Calculated properties

[DFT-HSE06] YSc2N3 (P21/m), (100) surface, 5.6 Å film: calculated smallest direct gap = 1.205 eV
[DFT-r2SCAN] α-TeO2 (P4_12_12), Ca dopant on a Te site (Ca_Te), sublattice concentration 1/8: mean distance from the doped site to its 4 nearest neighbours = 2.327 Å, change in volume per atom = -0.501 %
[r²SCAN+D3(BJ)] Ti2I5Br (Amm2): density = 4.854 g/cm³, mean distance to the nearest neighbour = 2.699 Å, lattice constant a = 6.341 Å, lattice constant b = 12.44 Å, lattice constant c = 7.028 Å, mean distance from Ti to its 8 nearest neighbours = 2.857 Å
[AM05] tetragonal Sr6Sb3O2 (I4/mmm), (101) surface plane, film 14.6 angstroms in thickness: density of states within about 0.2 eV of the Fermi level = 0.584 states/eV per atom
[DFT-PBEsol] UNiO4 (Imma), neutral O vacancy (next to 1 Ni and 2 U), 24-atom cell, from the pure elements: formation energy = 3.30 eV
[DFT-HSE06] CaNiN (P42/mmc), Pd substituting for Ni, 12.5% Pd: density of states within about 0.4 eV of the Fermi level = 0.369 states/eV per atom
[PET-OMat-S+D3(BJ) (machine-learned potential)] trigonal MoZrN2 (P31m): lowest optical phonon at the zone centre (negative if imaginary) = 189.0 cm⁻¹
[PBEsol+DMFT] triclinic MoW2S6 (P1), Cl dopant on a S site (Cl_S) (site 5 of 6), sublattice concentration 1/24: largest lasting moment of a d shell in the paramagnet = 0.371 μB, largest instantaneous moment of a d shell = 1.770 μB
[HISS] cubic IrTiLiSi (F-43m), Mg dopant on a Li site (Mg_Li), sublattice concentration 1/16: calculated widest gap near the Fermi level = 2.136 eV, calculated gap between filled and empty levels = 0.000 eV
[r²SCAN+D4] orthorhombic CuFrO2 (Cmcm), (100) surface plane, film 5.5 angstroms in thickness: electron affinity = 1.71 eV
[DD-r²SCANH] trigonal AlAgS2 (P3m1), In dopant on an Ag site (In_Ag), sublattice concentration 1/9: calculated widest gap near the Fermi level = 2.266 eV, calculated gap between filled and empty levels = 2.266 eV [measured: undoped AlAgS2 (I-42d): band gap 3.13 eV (single crystal, room-temperature gap)]
[HSE12] AsSeCl (C2/m), sheet, 2 layers: calculated smallest direct gap = 2.046 eV, hole mass (harmonic mean over directions) = 0.697 m_e
[DFT-r2SCAN] hexagonal NiY2As2 (P6_3/mmc): volume = 20.6 Å³ per atom
[HSEsol] La4AgIn (P4/mmm), (110) surface, 11.1 Å film: density of states within about 0.2 eV of the Fermi level = 0.878 states/eV per atom
[DFT-HSE06] tetragonal La2Sb (P4/nmm), neutral La vacancy defect (Vac_La) (5-fold site), 24-atom cell, La-rich growth conditions (remark: doubtful: it includes the strain energy of another functional's geometry): formation energy = 2.67 eV
[DFT-r2SCAN] monoclinic Sc2Te (C2/m): calculated band gap = 0.00 eV
[MS1] tetragonal Cu5Rh4 (I4/mmm): density of states within about 0.4 eV of the Fermi level = 1.039 states/eV per atom
[MS1] orthorhombic Al12Cu3Ag (Fmmm), Fe dopant on a Cu site (Fe_Cu) (next to 4 Ag and 8 Al), sublattice concentration 1/6: density of states within about 0.4 eV of the Fermi level = 0.316 states/eV per atom
[GW (G0W0 from PBE)] orthorhombic ordered Hg0.5Zn0.5S (Pmc2_1): calculated band gap = 1.34 eV
[rSCAN] cubic ordered Mo3Sb0.5As0.5 (Pm-3): formation energy = 0.06 eV per atom
[DFT-HSE06] tetragonal Pd4CaSr2Sb3 (P-4m2), neutral Pd vacancy defect (Vac_Pd) (site 2 of 3), 30-atom supercell, elemental reference states (remark: doubtful: it includes the strain energy of another functional's geometry): formation energy = 1.36 eV
[optB88-vdW] Hf5S3Se5Te2 (P3m1), P substituting for Se (site 2 of 5), 1 in 15: density of states within about 0.4 eV of the Fermi level = 0.171 states/eV per atom
[MS-B86bl] tetragonal PdY2Ge2 (P4/mbm), (100) surface plane, film 13.5 angstroms in thickness (remark: doubtful: it includes the strain energy of another functional's geometry): surface energy = 1.23 J/m²
[PET-OMat-S (machine-learned potential)] orthorhombic Cu2Ni4NbTa (Pmm2): energy of mixing from NbNi2Cu and TaNi2Cu in the Pmmn structure = 0.201 meV/atom